Computed values

formula & space group & case & theory & remark & result & expt. \\
\hline
Nb3MoRu2 & P4/mmm & +0.75% uniaxial strain along [001] & MS0 & doubtful: the k-mesh, or the interpolation on it, may be too coarse & density of states within about 0.2 eV of the Fermi level 0.702 states/eV per atom & - \\
Fe2Ir4Ni3 & C2/m & - & PBEsol & not the ground state & density of states within about 0.2 eV of the Fermi level 1.229 states/eV per atom; spin polarisation near the Fermi level 6.21 %; largest spin moment on one atom 2.185 μB & - \\
TaNbVWTe$_8$ & Cm & +1.5% biaxial strain in the (100) plane & HSE06 & - & density of states within about 0.4 eV of the Fermi level 0.239 states/eV per atom; spin polarisation near the Fermi level -1.81 %; largest spin moment on one atom 1.940 μB & - \\
TlIF$_6$ & R$\bar{3}$m & on the lattice of CsIF6 & HSEsol & - & onset of strong absorption (10 per μm) 4.916 eV; reflectance at 589 nm 6.580 %; refractive index at 589 nm 1.690; extinction coefficient at 589 nm 0.000; refractive index at 193 nm 1.425; extinction coefficient at 193 nm 0.061 & - \\
BaTiPb$_2$O$_6$ & P4mm & - & HSE06 & - & volume 15 Å³ per atom & - \\
HfW2VO8 & C222 & - & r2SCAN & doubtful: a missing or small moment may come from starting with too little spin, or none & volume 11 Å³ per atom & - \\
SnSeTe & C2/m & +1% biaxial strain in the (100) plane & PBEsol & - & volume 27 Å³ per atom & - \\
Nb$_2$Ge$_3$ & C2/m & - & PET-OMat-S (machine-learned potential) & - & shear modulus (Hill average) 61.32 GPa; Young's modulus (Hill average) 159.0 GPa; Poisson's ratio (Hill average) 0.297; longitudinal speed of sound in a polycrystal 5.193 km/s; transverse speed of sound in a polycrystal 2.792 km/s; elastic Debye temperature 360.6 K & - \\
ordered Zr$_{0.5}$Ti$_{2.5}$N$_4$ & Cmmm & - & GFN1-xTB (tight binding) & - & volume 10 Å³ per atom & - \\
AuInSn$_4$ & I$\bar{4}$m2 & - & r2SCAN & - & energy of formation 0.1 eV per atom & - \\
Au3BiO6 & Cmmm & - & SevenNet-l3i5 (machine-learned potential) & - & volume 14 Å³ per atom & - \\
CuAg$_2$NbS$_3$Te & Cm & Cm order with 67% unlike pairs & HSE06 & - & lattice constant a 8.473 Å; lattice constant b 8.900 Å; lattice constant c 5.741 Å; density 4.581 g/cm³; mean distance to the nearest neighbour 2.403 Å & - \\
Sn$_2$HfSe$_5$S & Cm & - & MS-PBEl & - & mean electron mass 0.87 electron masses & - \\
Pb$_3$SnS$_4$ & Cmmm & at 1.5 GPa & LDA & - & volume 24 Å³ per atom & - \\
KAgHgS$_2$ & C2/m & - & PBEsol & without LO-TO splitting & top optical phonon 282 cm⁻¹ & - \\
8H-SiC & P63mc & +3.6% shear strain between [11-20] and [1-100] & evGW0@r²SCAN & - & onset of strong absorption (10 per μm) 5.622 eV; reflectance at 589 nm 19.11 %; refractive index at 589 nm 2.554; extinction coefficient at 589 nm 0.000; refractive index at 193 nm 3.723; extinction coefficient at 193 nm 0.588 & unstrained SiC (moissanite, P63mc): refractive index 2.69 (single crystal) \\
MgIn$_2$SiO$_6$ & R$\bar{3}$ & - & MACE-MPA-0 (machine-learned potential) & - & elastic constant C44 74.60 GPa; Poisson's ratio (Hill average) 0.257; longitudinal speed of sound in a polycrystal 6.708 km/s; transverse speed of sound in a polycrystal 3.837 km/s; elastic Debye temperature 577.8 K & - \\
HfTiVTe6 & P3m1 & - & TM & doubtful: it includes the strain energy of another functional's geometry & energy of formation -0.6 eV per atom & - \\
ceria (CeO2) & Fm-3m & - & HSE06+BSE & doubtful & binding energy of the lowest direct exciton 0.445 eV; energy of the lowest bright exciton 3.350 eV; refractive index at 589 nm with excitons 2.695 & refractive index 2.42 (at 589 nm) \\
CaIn$_2$Sb & P4/mmm & - & LDA & doubtful & mean Fermi velocity 7.634 10⁵ m/s & - \\
Sr2Sb2O2Se3 & C2/m & - & MACE-MPA-0 (machine-learned potential) & - & volume 25 Å³ per atom & Sr2Sb2O2Se3 (P21/c): volume 24.05 Å³/atom (295 K, diffraction) \\
HfWN2 & P-6 & +1.6% biaxial strain in the (10-10) plane & MACE-MPA-0 (machine-learned potential) & - & energy relative to the unstrained cell 3.079 meV/atom; mean in-plane stress, positive in tension 3.255 GPa & - \\
TiPt$_2$CoGe$_2$ & P$\bar{6}$m2 & at 3 GPa & PBEsol & - & change in volume -1.548 % & - \\
MnFe5Ni2 & P4/mmm & - & SOGGA & doubtful: it includes the strain energy of another functional's geometry & energy of formation 0.2 eV per atom & - \\